HfZr2GeO8 [Amm2], at a pressure of 4.5 GPa / PBE0@PBE / computed minimum vertical band gap: 5.120 eV
Cs2LiVS4 [Fddd] / DFT-LDA / electron effective mass m*: 1.32 m0
HfO2 [P6422], at a pressure of 2 GPa / HSE06@PBE / computed band gap Eg: 6.11 eV; vs lab value: HfO2 (phase not stated) at ambient pressure: band gap = 5.8 eV (approximate value)
PbHfO3 [P4mm] / HSE06@PBE / computed minimum vertical band gap: 3.693 eV; vs lab value: PbHfO3 (perovskite, Pbam): band gap = 3.4 eV (optical measurement)
In5P3As2 [R3m] / r²SCAN+D4 / reciprocal of the direction-averaged inverse hole effective mass: 0.115 m0
MgZn2O3 [P3m1], at a pressure of 12 GPa / DFT (PBE) / reciprocal of the direction-averaged inverse hole effective mass: 0.678 m0
Zn3HgTe4 [R3m] / Stillinger-Weber (force field) / volume per atom: 29.6 Å³/atom
Zn8S7Se [P3m1] / PET-OMat-S (machine-learned potential) / volume per atom: 20.6 Å³/atom
Sc2InGaS6 [P-6m2] / TPSS / enthalpy of formation: -1.14 eV atom⁻¹
ScInSe2Te, isolated sheet / PET-OMat-S (machine-learned potential) (remark: without LO-TO splitting) / highest optical phonon frequency at Γ: 243 cm⁻¹
TbLa2Mn3Ge7 [Amm2] / DFT (PBE) / unit-cell edge length a: 4.473 angstrom / lattice parameter b: 4.462 angstrom / unit-cell edge length c: 26.08 angstrom
sarcopside-type Ni3P2O8, under uniaxial strain of +3% in the [010] direction, other dimensions fixed / DFT (PBEsol) / maximum spin magnetic moment on a single atom: 1.619 μ_B / energy relative to the unstrained structure: 5.874 meV/atom / axial stress under uniaxial loading (tensile positive): 6.488 GPa
Sr2RuNbO6 [I4/m], +1.6% biaxial strain in the (001) plane / DFT (PBEsol) / net spin moment: 0.10 μB per atom
MoIr [R-3m] / PBE+SOC / density of states within about 0.2 eV of the Fermi energy: 0.814 states/eV per atom / mean Fermi speed: 5.981 10⁵ m/s
Cu6CdCl8 [Fm-3m] / DFT (PBEsol) (remark: doubtful: it includes the strain energy of another functional's geometry) / enthalpy of formation: -0.41 eV atom⁻¹
PbGe9 [Imm2], -4.5% uniaxial strain along [100] / GFN1-xTB (tight binding) / density of states within about 0.2 eV of the Fermi energy: 0.090 states/eV per atom / energy relative to the unstrained structure: 13.20 meV/atom / axial stress under uniaxial loading (tensile positive): -3.615 GPa